Calculated properties

In8SnPb in C2/m, No. 12, under biaxial strain of -1.6% in the (010) plane
functional: r2SCAN
atomic volume: 26.7 A^3/atom

Mg2HgZn2S5 in R3m, No. 160
functional: PET-OMat-S (machine-learned potential)
compression modulus: 58 GPa

SiO2 in P21/c, -2.4% biaxial strain in the (001) plane, other dimensions held
functional: HSE06
theoretical direct gap Eg,dir: 7.675 eV
experiment: unstrained SiO2 (P42/mnm): optical gap = 8.75 eV (single crystal, 290 K, optical absorption threshold)

La3GaO in P4/mmm
functional: r2SCAN
atomic volume: 24.5 A^3/atom